First-principles data

Task: estimate the r2SCAN meta-GGA result for the (111) surface of Zr4CuP [P4/mcc].
Answer: work function Φ 3.7 eV

Task: estimate the r²SCAN+rVV10 result for SnGeTe$_{2}$ [Pm].
Answer: G-modulus 23 GPa and modulus of elasticity in tension 57 GPa

Q: What does DFT-LDA give for B20 FeSi?
A: The calculated band-gap energy is 0.1 eV.
In experiments on it, the band gap is 0.06 eV (B20 cubic chiral, single crystal, electrical resistivity).

Task: estimate the HSE06 hybrid DFT result for Pb$_{2}$Ti$_{3}$O$_{8}$ [Cmc2$_{1}$].
Answer: calculated band-gap energy 3.7 eV